- L12 MnPt3 (space group Pm-3m), Mg substituting for Pt, 1 in 24: HSEsol (remark: doubtful: the cells may be in different spin or electronic states, so their differences needn't come from the stated change) total spin magnetic moment of the cell 37.93 Bohr magnetons
- Ag2La4HgSn (space group Pmmm): PBEsol V/N 28 Å3/atom
- BiSe2 (space group C2/m), 2D sheet, 1L nanosheet: r²SCAN+D3(BJ) calculated direct band gap 1.671 eV
- NbNiGe (space group I4/mmm): r²SCAN-L (remark: doubtful: it includes the strain energy of another functional's geometry) formation enthalpy -0.4 eV per atom
- Sc3P (space group Pnma), neutral vacancy on the scandium sublattice (V_{Sc}) (14-fold site), Sc-rich case, periodic cell with 32 atoms: r2SCAN formation energy 2.7 eV
- Y2GeSb (space group Cmcm): PBEsol bulk modulus 71 GPa
- AlIn2Si3C3N3 (space group P31m): MACE-MPA-0+D3(BJ) (machine-learned potential) V/N 12 Å3/atom
- Cs6Pt3CP5 (space group P1), close pair: WC (remark: doubtful: it includes the strain energy of another functional's geometry) E_int of the pair (< 0 for attraction) -1.665 eV
- BaSi2 (space group P6/mmm), Cr substituting for Si, 1 in 24: PBEsol+DMFT largest paramagnetic-state d-shell local moment at long times 4.352 Bohr magnetons, highest instantaneous on-site magnetic moment of the d electrons 4.434 Bohr magnetons
- CuCNS (space group P63mc), substitutional tellurium on the sulfur site (Te_{S}), 1 in every 8 substituted: HSE06 calculated maximum gap around the Fermi energy 3.008 eV, calculated electronic gap between occupied and empty levels 3.008 eV [measured: undoped CuCNS (P63mc): band gap = 3.6 eV]
- (11-20)-oriented Hf2ZnC surface (space group R-3m), slab thickness = 4.9 Å: r2SCAN mean nearest-neighbour (NN) spacing 2.337 Å, slab thickness between the outermost nuclei 3.298 Å, closest atom–atom distance 2.128 Å
- BaCdSe2O8 (space group P-1): r2SCAN lattice parameter a 5.176 Å, b 5.176 Å, unit-cell edge length c 8.170 Å, density 5.043 g/cm³, mean nearest-neighbour (NN) spacing 1.823 Å, mean separation ⟨d⟩ between selenium and its 4 closest neighbors 1.657 Å